NaSbSe2 (C2/c) / r²SCAN+rVV10 / electron density-of-states effective mass 1.53 m₀ / electron effective mass in the lightest direction 0.17 m₀ / electron effective mass in the heaviest direction 4.46 m₀ / splitting between the lowest and next conduction bands at the conduction band minimum 0.02 eV / m*_DOS,h 0.33 m₀ / mh* along the lightest direction 0.19 m₀
orthorhombic cesium lead bromide (Cmcm) / r²SCAN+rVV10 / electron density-of-states effective mass 0.91 m₀ / electron effective mass in the lightest direction 0.31 m₀ / electron effective mass in the heaviest direction 1.51 m₀ / splitting between the lowest and next conduction bands at the conduction band minimum 0.09 eV / m*_DOS,h 1.11 m₀ / mh* along the lightest direction 0.33 m₀; vs observed: CsPbBr3 (Pnma): hole mass 0.26 m_e (angle-resolved photoelectron spectroscopy)
KSbS2 (R-3m) / r²SCAN+rVV10 / electron density-of-states effective mass 0.43 m₀ / electron effective mass in the lightest direction 0.20 m₀ / electron effective mass in the heaviest direction 2.69 m₀ / splitting between the lowest and next conduction bands at the conduction band minimum 1.28 eV / m*_DOS,h 12.11 m₀ / mh* along the lightest direction 0.90 m₀
beta-hafnium nitride bromide (R-3m) / r²SCAN+D4 / electron density-of-states effective mass 3.01 m₀ / smallest splitting between the lowest and next conduction bands near the conduction band minimum 1.27 eV / electron effective mass in the lightest direction 0.60 m₀ / electron effective mass in the heaviest direction 38.64 m₀ / splitting between the lowest and next conduction bands at the conduction band minimum 1.30 eV / m*_DOS,h 1.72 m₀